We ran r2SCAN on CdO6Se2Tl2 in R-3m and found that its directional harmonic mean hole mass ⟨1/m_h*⟩⁻¹ is 1.317 m0.
We ran PBEsol on cubic O3SrTi in Pm-3m (biaxially strained by +0.75% in the (001) plane) and found that its strain energy E_s is 1.429 meV/atom and its mean in-plane normal stress in the tension-positive convention is 2.813 GPa.
When GePtRuSi in Pmc2_1 is calculated with PBEsol, the atomic volume is 14.6 Å^3/atom.
When Hg2Ga2Se3Te in P3m1 is calculated with PBE+D3(BJ), the atomic volume is 27.0 Å^3/atom.
We ran PET-MAD-S 1.6 (machine-learned potential) on HfTi3O8 in I-42m and found that its atomic volume is 10.2 Å^3/atom.
When wurtzite BeSe in P6_3mc (biaxially strained by +3% in the (0001) plane) is calculated with PBEsol (remark: without LO-TO splitting), the highest Γ-point phonon frequency is 545 cm-1. When BeSe (F-43m) is measured, the highest zone-centre phonon is 501 cm⁻¹ (film, Raman scattering).
When ilmenite BiNaO3 is calculated with r2SCAN, the calculated bandgap is 1.72 eV. Experiment gives it a band gap of 2.62 eV.
We ran LDA on C2MoTa in R-3m and found that its formation enthalpy is -0.31 eV/atom.